| compound | symmetry | system | lab value | theory | remark | calculated Eg [eV] |
|---|---|---|---|---|---|---|
| LiFeF4 | #65 | - | - | r2SCAN+rVV10 | - | 2.05 |
| Ca3N2 | #164 | - | Ca3N2 (α, anti-bixbyite, Ia-3): band gap = 1.55 eV | PBE0 | - | 3.51 |
| CdSnGeZnO4 | #6 | - | - | HSE | - | 1.68 |
| ZnAl4As4Se | #160 | - | - | GW (G₀W₀@r2SCAN) | - | 2.32 |
| GaGeS | #12 | - | - | TASK | - | 0.66 |
| NaLi2P | #160 | - | - | HSE | - | 1.23 |
| In2Al2PAs3 | #160 | in the unit cell of In2Al2PSb3 | - | HSE | - | 0.24 |
| YTeH | #187 | -2.4% uniaxial strain parallel to [0001] | - | DD-RSH-CAM | - | 1.92 |
| InAl2Sn | #225 | in the unit cell of InGa2Sn | - | HSE | - | 0.00 |
| TiAl2 | #10 | - | - | DFT-LDA | - | 0.00 |
| VTaCSe2 | #156 | - | - | OFR2 | - | 0.00 |
| In6AlAs6Sb | #160 | - | - | BLYP+D3(BJ) | - | 0.00 |
| AcLuS3 | Cmcm | - | - | HISS | - | 2.14 |
| Cr2AlC | C2/m | - | Cr2AlC (P63/mmc): band gap = 0 eV (a metal, no gap) | HSE | - | 0.00 |
| In6PSb5 | #21 | shear strain of +2.25% between the [100] and [010] directions | - | GGA-PBEsol | - | 0.00 |
| GaB3N3As | #160 | in the unit cell of AlB3N3As | - | r²SCAN | - | 0.00 |
| CdCo3O4 | #166 | - | - | WC | not the ground state | 0.00 |
| chalcopyrite CuGaTe2 | #122 | -3% uniaxial strain parallel to [110] | unstrained CuGaTe2 (I-42d): band gap = 1.2 eV | GGA-PBEsol | - | 0.26 |
| Sc2Au4ZnGa | #123 | in the unit cell of Sc2Rh4ZnGa | - | MS0 | - | 0.00 |
| Cs3K2AgSb2 | R-3m | - | - | r2SCAN+SOC | - | 1.37 |
| CdLa3O | #221 | under uniaxial strain of +2% in the [110] direction, other dimensions fixed | - | r²SCAN | - | 0.00 |
| YZn2Ge | P4/mmm | +1.6% biaxial strain in the (001) plane | - | AM05 | - | 0.00 |
| MgZn2SSe2 | Cmc21 | - | - | HISS | - | 3.62 |
| Sr2WO5 | C2/c | +2.4% biaxial strain in the (001) plane | unstrained Sr2WO5 (Pna21): band gap = 4.0 eV (powder, UV-vis diffuse reflectance) | GAM | - | 2.26 |